Computed values

formula; symmetry; method; result; experimental value
rhombohedral Lu3P3S2Zn2; R3m; r²SCAN+rVV10; "shear modulus G 49 GPa; Young's modulus (Y) 124 GPa"; -
trigonal ClRhTe; P3m1; r²SCAN+rVV10; atomic volume 23.3 Å³ per atom; -
trigonal Cr2Se6V3; P312; HSE06 hybrid DFT; theoretical direct band gap 0.90 eV; -
tetragonal B4GdRh4; P42/nmc; r2SCAN meta-GGA; total magnetic moment per atom 0.80 μB per atom; -
tetragonal BrNaTeYb; P4/mmm; r²SCAN+rVV10; total magnetic moment per atom 0.00 μB per atom; -
rhombohedral Ba2O9SrY4; R3; r2SCAN meta-GGA; atomic volume 16.8 Å³ per atom; -
hexagonal Ac2BaO4; P63/mmc; HSE06 hybrid DFT; theoretical direct band gap 4.51 eV; -
orthorhombic S3Se2TeW3; Cmc21; r²SCAN+rVV10; "ρ 8.39 g/cm3; decomposition energy (negative if stable) 16 meV/atom; E_coh 5.37 eV/atom"; -
rhombohedral Cd3Gd2Pt15; R-3m; r2SCAN meta-GGA; total magnetic moment per atom 0.00 μB per atom; -
orthorhombic PdS5Si2; Amm2; optB86b-vdW; "ρ 3.07 g/cm3; decomposition energy (negative if stable) 26 meV/atom"; -
cubic Cl4In3Tl; Pm-3m; GGA-PBE; "ρ 4.21 g/cm3; decomposition energy (negative if stable) 20 meV/atom; E_coh 2.73 eV/atom"; -
tetragonal Br4Tl2Zn; P42/mcm; HSE06 under pressure (with r²SCAN+rVV10's cells and pressures); volume deformation potential aV of the smallest direct HSE06 gap 5.97 eV; -
monoclinic MnO3Tl2; P21/m; r²SCAN+U; "max. atomic moment 2.56 μ_B; μ_0M_s 0.00 T; magnetic energy difference ΔE = E_other − EFM (lowest-energy other order) -75 meV per magnetic atom"; -
tetragonal As2BaMgZn; P42/mmc; r2SCAN meta-GGA; total magnetic moment per atom 0.00 μB per atom; -
orthorhombic Ag2BaS4Sn; I222; DD-r²SCANH with spin-orbit coupling; theoretical Eg 1.86 eV; optical gap = 1.77 eV (at room temperature, by diffuse reflectance, on a polycrystalline sample)
tetragonal Ag4Cu2Ga3Li3; I4/mmm; r2SCAN meta-GGA; formation enthalpy -0.19 eV/atom; -
orthorhombic As2NbNi; Pnma; GGA-PBE; formation enthalpy -0.50 eV/atom; -
YCrO3; R3c; r²SCAN+U; atomic volume 11.1 Å³ per atom; -
ferroelectric H2O4PRb; Fdd2; r2SCAN meta-GGA; total magnetic moment per atom 0.00 μB per atom; -
NaCrCl3; Cc; PBE+U; "max. atomic moment 3.46 μ_B; μ_0M_s 0.39 T; magnetic energy difference ΔE = E_other − EFM (lowest-energy other order) 6 meV per magnetic atom"; -
orthorhombic AlFO4S; Pnna; HSE06 hybrid DFT; "theoretical direct band gap 8.54 eV; ρ 2.52 g/cm3; decomposition energy (negative if stable) -4 meV/atom"; -
La6Sn3I2Cl4; P-3m1; HSE06 hybrid DFT; theoretical direct band gap 0.90 eV; -
Hf5Ru11B4; P4/m; r2SCAN meta-GGA; "shear modulus G 130 GPa; Young's modulus (Y) 334 GPa"; -
hexagonal B2Co3Ti; P6/mmm; GGA-PBE; formation enthalpy -0.47 eV/atom; -